PBEsol run on ScCdNi4 (#216), -2% uniaxial strain along [001] finished: volume = 12.9 Å³ per atom
r2SCAN+rVV10 run on Ru2AlSi2 (#164) finished: volume = 14.2 Å³ per atom
SevenNet-0+D3(BJ) (machine-learned potential) run on PbBrI (#166), at 3 GPa finished: volume = 33.7 Å³ per atom
r2SCAN run on AgIn3Sb2Te2 (#115), +1% biaxial strain in the (001) plane finished: volume = 35.0 Å³ per atom
vdW-DF2 run on Sr3ZnN2O (#123) finished: volume = 19.8 Å³ per atom
r2SCAN run on K3Ag3Bi2 (#166) finished: volume = 32.1 Å³ per atom
HSE06+D3 run on arsenic sulfoiodide (AsSI) (#156) finished: volume = 27.0 Å³ per atom
r2SCAN run on Hg5Se2Te3 (R3m), -0.75% uniaxial strain along [1-100] finished: volume = 33.0 Å³ per atom
r2SCAN+rVV10 run on Lu3RhNi2 (#123) finished: volume = 17.6 Å³ per atom
PBEsol run on LiTiRhPb (#216), +0.5% uniaxial strain along [001] finished: volume = 15.8 Å³ per atom
PBEsol run on L12 FePd3 (#221), at 7.5 GPa finished: volume = 13.5 Å³ per atom
vdW-DF2 run on Sc4SeS5 (Pm) finished: volume = 23.8 Å³ per atom
r2SCAN+D3(BJ) run on Hg3As2Cl2 (#2) finished: volume = 28.7 Å³ per atom
PET-OMAD-S (machine-learned potential) run on hexagonal niobium diboride finished: volume = 9.1 Å³ per atom
BEEF-vdW run on TiNiRu5 (#123) finished: volume = 14.7 Å³ per atom
HSE06 run on Cd4Hg2Se4TeS (#8) finished: volume = 29.5 Å³ per atom
PBEsol run on SrCa2As2 (#164) finished: volume = 29.7 Å³ per atom
r2SCAN run on FrAg4Br5 (#71) finished: volume = 29.6 Å³ per atom
MACE-MPA-0+D3(BJ) (machine-learned potential) run on copper(II) metavanadate (CuV2O6) (#2), -1% uniaxial strain along [001] finished: volume = 12.2 Å³ per atom
BLYP run on mercury(II) telluride (HgTe) (#216), at 4 GPa finished: volume = 35.6 Å³ per atom [experiment: HgTe (F-43m) at ambient pressure: volume = 33.85 Å³/atom (diffraction)]
PBEsol run on BeCuGe2As4 (#121) finished: volume = 20.3 Å³ per atom
r2SCAN+D3(BJ) run on HfTiSe4 (#10), at 2 GPa finished: volume = 22.3 Å³ per atom
PET-MAD-S 1.6+D3(BJ) (machine-learned potential) run on Be2Zn3CdSe2S2Te2 (#1) finished: volume = 21.8 Å³ per atom
PET-OMAD-S (machine-learned potential) run on BeHgZnS3 (#44), +1.5% biaxial strain in the (100) plane finished: volume = 19.5 Å³ per atom
r2SCAN+D3(BJ)-ATM run on YInS3 (#62) finished: volume = 21.8 Å³ per atom
PET-OMAD-S (machine-learned potential) run on β1-Cu3Al (Fm-3m), +2% uniaxial strain along [001] finished: volume = 12.0 Å³ per atom
PBEsol run on RbAgCl2 (#129) finished: volume = 28.6 Å³ per atom
r2SCAN run on W2Si (I4/mcm) finished: volume = 14.4 Å³ per atom
r2SCAN+D3(BJ) run on In7N3As3Sb (Imm2) finished: volume = 22.6 Å³ per atom
HSE06 run on CuAgSb (#129) finished: volume = 18.7 Å³ per atom
PBEsol run on Sr2Bi2O7 (#74), +0.5% biaxial strain in the (010) plane finished: volume = 15.2 Å³ per atom
PET-MAD-S 1.6 (machine-learned potential) run on LaNi2P2 (#139), +1% biaxial strain in the (001) plane (remark: doubtful: it relaxed to a cell whose proportions differ from the given one's by over 8%) finished: volume = 15.9 Å³ per atom [experiment: unstrained LaNi2P2 (I4/mmm): volume = 15.47 Å³/atom (diffraction)]